Computed values

[r2SCAN+rVV10] Ba2ZnTaO6 (space group Fm-3m): volume per atom = 13.4 Å3/atom
[r2SCAN meta-GGA] InMg4AsSe4 (space group R3m): volume per atom = 26.9 Å3/atom
[r2SCAN+rVV10] Ge3SbTe2 (space group P-3m1): volume per atom = 25.0 Å3/atom
[r2SCAN+rVV10] GaSO3Cl2F (space group P-1): volume per atom = 19.3 Å3/atom
[r2SCAN+rVV10] ZrMn3Rb4O2F10 (space group P4/mmm): volume per atom = 14.9 Å3/atom
[r2SCAN meta-GGA] InLuN2 (space group P3m1): volume per atom = 14.6 Å3/atom
[rev-vdW-DF2] Dy2Ge6O2Se7 (space group P-3m1): volume per atom = 20.9 Å3/atom
[r2SCAN meta-GGA] Ba2Se7O16 (space group P1): volume per atom = 18.3 Å3/atom
[r2SCAN+U] NiMn2O4 (space group P4122): volume per atom = 10.6 Å3/atom [lab value: NiMn2O4 (Fd-3m): volume = 10.77 Å³/atom (diffraction)]
[r2SCAN+rVV10] TiTe2O6 (space group P21/c): volume per atom = 16.3 Å3/atom
[r2SCAN+rVV10] Bi2Sn (space group P-3m1): volume per atom = 31.8 Å3/atom
[r2SCAN+rVV10] zincblende beryllium sulphide: volume per atom = 14.4 Å3/atom
[r2SCAN meta-GGA] Ta2CuZn3 (space group P63/mmc): volume per atom = 14.3 Å3/atom
[DFT (PBEsol)] BiThSb (space group I4/mmm): volume per atom = 29.9 Å3/atom
[r2SCAN meta-GGA] Ga2RuMoSi2 (space group F222): volume per atom = 13.8 Å3/atom
[r2SCAN meta-GGA] CdNdPO (space group P4/nmm): volume per atom = 19.3 Å3/atom
[r2SCAN meta-GGA] Zr8N5 (space group P-4m2): volume per atom = 15.0 Å3/atom
[r2SCAN meta-GGA] BeScB4 (space group Cmmm): volume per atom = 8.5 Å3/atom
[r2SCAN+U] MnLiF3 (space group R-3): volume per atom = 11.1 Å3/atom
[r2SCAN meta-GGA] Ga3PTe3 (space group Cc): volume per atom = 28.0 Å3/atom
[r2SCAN meta-GGA] Sn2S (space group Imma): volume per atom = 34.8 Å3/atom
[r2SCAN meta-GGA] CuMg4Y (space group Cmmm): volume per atom = 21.9 Å3/atom
[r2SCAN+D4] GeSe (space group Cmc21): volume per atom = 24.2 Å3/atom [lab value: GeSe (Pnma): volume = 22.57 Å³/atom (diffraction)]
[r2SCAN meta-GGA] Al2LiO4H (space group P-3m1): volume per atom = 7.8 Å3/atom
[r2SCAN+rVV10] MoMn2Ge (space group I4/mmm): volume per atom = 14.1 Å3/atom
[r2SCAN meta-GGA] PtNiS2 (space group Pmmm): volume per atom = 17.1 Å3/atom
[r2SCAN meta-GGA] HfSi2O6 (space group C2): volume per atom = 15.2 Å3/atom
[HSE06 hybrid DFT] SrLaAlO4 (space group P21/c): volume per atom = 14.2 Å3/atom
[HSE06 hybrid DFT] nickel sesquioxide (space group C2/m): volume per atom = 10.1 Å3/atom
[r2SCAN meta-GGA] BaGe2Sb2 (space group P42mc): volume per atom = 31.7 Å3/atom
[r2SCAN+rVV10] Bi5K11O12 (space group Cm): volume per atom = 21.2 Å3/atom
[r2SCAN meta-GGA] K2SeS4 (space group Pnma): volume per atom = 29.9 Å3/atom